Computed values

With DFT-LDA, we obtain for Ca1 La1 O6 Sn2 (No. 155) a density of electronic states g(E) within roughly 0.2 eV on either side of the Fermi level of 0.111 states/eV per atom.
With DFT (PBE), we obtain for In3ScO6 (R3) a m_e* of 0.26 m_e.
With DFT (PBEsol), we obtain for Al1 Ga1 O3 (No. 148) (biaxially strained by -1.6% in the (0001) plane) a calculated energy band gap of 3.94 eV. In the lab, Al1 Ga1 O3 (alloy, R-3c) shows a band gap of 6.45 eV (film, XPS energy-loss onset).
Calculations on Sb2 Te3 (No. 166) (biaxially strained by +2% in the (0001) plane) with PBEsol+D3(BJ) (remark: without LO-TO splitting) yield a highest Γ-point phonon frequency of 167 cm-1. Experiment gives unstrained Sb2 Te3 (rhombohedral, R-3m) a highest zone-centre phonon of 165 cm⁻¹ (Raman spectroscopy).